Computed values

NbSn2 (space group Fddd, No. 70)
functional: PBEsol
ΔEf: -0.21 eV per atom

SnGeSbGaTe5 (space group P3m1)
functional: r²SCAN+rVV10
remark: doubtful: it includes the strain energy of another functional's geometry
ΔEf: -0.13 eV per atom

ordered Sn0.2Si0.8C (space group P3m1, No. 156), N_{C} center (site 4 of 5), 6.67% N
functional: PBEsol
unit-cell edge length a: 3.169 angstrom
lattice constant c: 13.01 angstrom
mean dopant-site bond length (CN = 4): 1.941 angstrom
change in average atomic volume: -0.762 %

TlBiSeTe(11-20) (space group R3m, No. 160), 8.7 Å film
functional: PBE0@PBE
IP: 5.19 eV

ZrTiC2 (space group Pmmn), (010) surface, 9.0 Å film
functional: r²SCAN
WF: 4.11 eV

Au (space group I4/mmm), (100) surface, 15.2 Å film
functional: RPBE
electronic density of states near the Fermi level (within about 0.2 eV): 0.298 states/eV per atom

Li4AgCl3Br2 (space group Immm)
functional: PBEsol
Debye temperature ΘD from the average sound velocity: 270.0 K

CaIn2P2 (space group P63/mmc, No. 194)
functional: PBEsol
unit-cell edge length a: 4.015 angstrom
lattice constant c: 17.28 angstrom
crystallographic density Dx: 4.566 g/cm3
⟨dNN⟩: 2.662 angstrom
closest atom–atom distance: 2.600 angstrom
expt.: a = 4.022, c = 17.408 Å (single crystal, 90 K, single-crystal X-ray diffraction)

Al3Sb2As(11-20) (space group P3m1, No. 156), 4.3 Å film
functional: PBE
surface energy per unit area: 0.45 J m⁻²

LaSiGeTaO8(100) (space group I-4m2, No. 119), 3.5 Å film
functional: r²SCAN
surface energy per unit area: 0.97 J m⁻²

SiCO4 (space group C2221)
functional: PBEsol
ΔEf: -1.86 eV per atom

In2GaP2Sb (space group P3m1, No. 156), neutral Sb_{Ga} center (next to 1 P and 3 Sb), 36-atom cell, from the pure elements
functional: PBE
remark: doubtful: it includes the strain energy of another functional's geometry
formation energy E_f: 2.38 eV

ordered Cs0.25Rb0.75AsO2 (space group Pm, No. 6)
functional: SCAN
remark: doubtful: it includes the strain energy of another functional's geometry
energy of mixing ΔE_mix (reference states: RbAsO2 and CsAsO2, both in space group Pbcm): 5.251 meV/atom

NaLi2H3(10-10) (space group P-3m1, No. 164), 5.3 Å film
functional: PBEsol
electron affinity (EA): 2.08 eV

polar orthorhombic HfO2 (space group Pca21, No. 29)
functional: TPSS
remark: doubtful: it includes the strain energy of another functional's geometry
ΔEf: -3.60 eV per atom
expt.: HfO2 (phase not stated): formation enthalpy -271 kcal/mol (298 K)

ordered NaCl0.5Br0.5 (space group R-3m, No. 166), neutral V_{Cl} center, 28-atom cell, from the pure elements
functional: PBEsol
remark: doubtful: it includes the strain energy of another functional's geometry
formation energy E_f: 4.37 eV